Simulation summary

NaCl-type zirconium monosulfide | DFT-r2SCAN | average DOS within approximately ±0.2 eV of the Fermi level: 0.650 states/eV per atom | Fermi-surface average of vF: 7.914 10⁵ m/s
B2 H12 N2 Si2 (P21/c) | r2SCAN+rVV10 | density: 1.196 g/cm³ | mean nearest-neighbor separation: 1.243 Å | unit-cell edge length a: 4.450 Å | b lattice parameter: 7.451 Å | lattice parameter c: 10.72 Å | β (conventional cell): 112.9 deg
Al1 Ni4 Ti2 Zn1 (P-3m1) | SevenNet-0 (machine-learned potential) | E_form: -0.50 eV/atom
Sn2CrTe2F2 (P-4m2), +1.5% biaxial strain in the (001) plane | PET-OMat-S (machine-learned potential) (remark: not the ground state) | average volume per atom: 23.3 A^3/atom
Br6 C2 Ca1 O6 S2 (R-3) | LC-ωPBE | computed energy band gap: 10.48 eV
C10H6B2F4N4 (C2/m) | r2SCAN+D3(BJ) | computed energy band gap: 4.00 eV
C20H20F6O4PS12 (P-1) | r2SCAN+D3(BJ) | distance from P to its farthest first-shell neighbor: 1.624 Å
Ba1 F1 Sc1 Si1 (P4/nmm) | vdW-DF3-opt2 | average volume per atom: 24.6 A^3/atom
Co1 Cr2 (Fd-3m), on the lattice of Cr2Ru | DFT-r2SCAN | average DOS within approximately ±0.2 eV of the Fermi level: 1.116 states/eV per atom | spin polarization around the Fermi energy: -25.08 % | highest spin magnetic moment among all atomic sites: 1.548 μB
Al3 As2 B3 Sb4 (P3m1), -0.8% biaxial strain in the (0001) plane | DFT-PBEsol | average volume per atom: 21.2 A^3/atom
As3 Ga7 P2 Sb2 (Cm) | DFT-HSE06 | computed lowest direct bandgap: 0.936 eV | median of the optical transition energies: 4.519 eV
Co1 Ge1 V1 (Pnma), -1.6% biaxial strain in the (001) plane | DFT-PBEsol | strain energy per atom: 6.975 meV atom⁻¹ | average in-plane stress (tensile positive): -5.561 GPa
Zn3Sb2 (trizinc diantimonide) (P-3m1) | OFR2 (remark: doubtful: it includes the strain energy of another functional's geometry) | E_form: 0.05 eV/atom; vs expt.: Zn3Sb2 (phase not stated): formation enthalpy = -30.5 kJ/mol (298 K)
C14H14N4O6 (P-1) | rVV10 | average volume per atom: 8.8 A^3/atom; vs expt.: volume = 9.08 Å³/atom (100 K, diffraction)
Ir1 Pd3 Te6 (Cm) | DFT-PBEsol | average DOS within approximately ±0.2 eV of the Fermi level: 0.429 states/eV per atom
Co1 Ni2 Ti1 (P4/mmm), +1% biaxial strain in the (001) plane | EAM (force field) | average volume per atom: 12.4 A^3/atom
Ba4 Co4 Ge3 Si1 (I4mm), -0.5% biaxial strain in the (001) plane | N12 | average DOS within approximately ±0.4 eV of the Fermi level: 0.773 states/eV per atom | strain energy per atom: 0.434 meV atom⁻¹ | average in-plane stress (tensile positive): -0.467 GPa
tetragonal lanthanum orthovanadate (I41/amd), -2% uniaxial strain along [100] | DFT-r2SCAN (remark: doubtful) | hole effective mass (harmonic mean over directions): 1.490 m0
LaCuNb2O7Cl (P4/mmm) | DFT-PBEsol | average volume per atom: 14.4 A^3/atom
Ba1 Cr1 Nb1 O6 Sr1 (F-43m), spins alternating (111) planes | DFT-r2SCAN | average volume per atom: 12.7 A^3/atom
Hf1 Te8 Ti1 Zr2 (P2/m) | rVV10 | average volume per atom: 30.5 A^3/atom
Ti5 Tl2 Zn1 (I4/mmm) | DFT-r2SCAN | density: 8.212 g/cm³ | mean nearest-neighbor separation: 2.862 Å | unit-cell edge length a: 4.121 Å | lattice parameter c: 16.99 Å | avg. NN distance at the Tl site (12 neighbors): 3.024 Å
Ba1 Cs1 P1 (F-43m) | RS-DDH | strong-absorption edge at α = 10 × 10⁴ cm⁻¹: 2.171 eV | reflectance R at λ = 589 nm: 27.54 % | n at 589 nm: 3.160 | extinction coefficient at 589 nm: 0.372 | n at 193 nm: 1.696 | extinction coefficient at 193 nm: 1.638
C4 Si1 Sn5 (Cm), at 16 GPa | OFR2 | average DOS within approximately ±0.2 eV of the Fermi level: 0.306 states/eV per atom